First-principles data

Q: What does PET-OMAD-S+D3(BJ) (machine-learned potential) give for tetragonal silicon disulfide?
A: The V/N is 20.2 A^3/atom.
When SiS2 (I-42d) is measured, the volume is 21.34 Å³/atom (diffraction).

Q: What does vdW-DF2 give for ScBa2AsS5O (space group I4mm)?
A: The V/N is 25.1 A^3/atom.

Task: estimate the rev-vdW-DF2 result for CsAlSe2 (space group Ama2).
Answer: V/N 38.6 A^3/atom

Task: estimate the DFT-LDA result for ScHBrI (space group R3m).
Answer: V/N 20.1 A^3/atom

Task: estimate the DFT (PBEsol) result for Pt3Co (space group C2/m).
Answer: V/N 14.1 A^3/atom
In the lab, Pt3Co (Pm-3m) shows a volume of 14.06 Å³/atom (diffraction).

Q: What does PET-MAD-S 1.6 (machine-learned potential) give for NbTaHf (space group Imma)?
A: The V/N is 20.1 A^3/atom.

Q: What does r2SCAN meta-GGA give for Ta5V (space group Cmmm) (+1.5% biaxial strain in the (010) plane)?
A: The V/N is 17.5 A^3/atom.

Q: What does BEEF-vdW give for BaMn2Bi2 (space group I4/mmm) (at 0.5 GPa)?
A: The V/N is 29.9 A^3/atom.

Task: estimate the r2SCAN meta-GGA result for Hf2In2O7 (space group C2/m).
Answer: V/N 15.0 A^3/atom

Task: estimate the vdW-DF3-opt2 result for thortveitite-type yttrium disilicate.
Answer: V/N 13.1 A^3/atom
As measured, Y2Si2O7 (C2/m) has a volume of 12.91 Å³/atom (100 K, diffraction).

Task: estimate the MACE-MPA-0 (machine-learned potential) result for PtMoVTi (space group F-43m).
Answer: V/N 14.9 A^3/atom

Q: What does PET-OMat-S (machine-learned potential) give for Ba2N2I (space group C2/c)?
A: The V/N is 28.2 A^3/atom.

Task: estimate the PET-OMAD-S (machine-learned potential) result for beta-gallium oxide ((010) in-plane biaxial strain of +1.5%).
Answer: V/N 10.8 A^3/atom
As measured, unstrained Ga2O3 (C2/m) has a volume of 10.44 Å³/atom (273 K, diffraction).

Task: estimate the optB88-vdW result for Li5NaH4At2 (space group C222).
Answer: V/N 16.4 A^3/atom

Task: estimate the HSEsol result for ZnPtSr2 (space group R3m).
Answer: V/N 32.5 A^3/atom

Q: What does DFT (PBEsol) give for Al3In3As4Sb2 (space group Cm)?
A: The V/N is 27.4 A^3/atom.

Task: estimate the AM05 result for Zn5CdS4Te2 (space group Cm).
Answer: V/N 23.5 A^3/atom

Q: What does r2SCAN meta-GGA give for ZrO2 (space group C2/m)?
A: The V/N is 14.9 A^3/atom.
When ZrO2 (P21/c) is measured, the volume is 11.72 Å³/atom (diffraction).

Q: What does r2SCAN+D4 give for In4Se3S (space group R3m) (under 1 GPa)?
A: The V/N is 28.0 A^3/atom.

Q: What does DFT (PBEsol) give for Cu2ZrSr (space group P4/mmm)?
A: The V/N is 20.5 A^3/atom.

Task: estimate the r2SCAN meta-GGA result for RhTi2Si2 (space group P4/mbm).
Answer: V/N 14.5 A^3/atom

Task: estimate the LAK result for strontium hafnate (space group R-3c).
Answer: V/N 13.9 A^3/atom

Q: What does HSE06 hybrid DFT give for AlGa2InAs4 (space group Amm2)?
A: The V/N is 24.2 A^3/atom.

Q: What does PET-OMat-S (machine-learned potential) give for KLaS2 (space group R-3m)?
A: The V/N is 29.5 A^3/atom.
In the lab, it shows a volume of 28.79 Å³/atom (300 K, diffraction).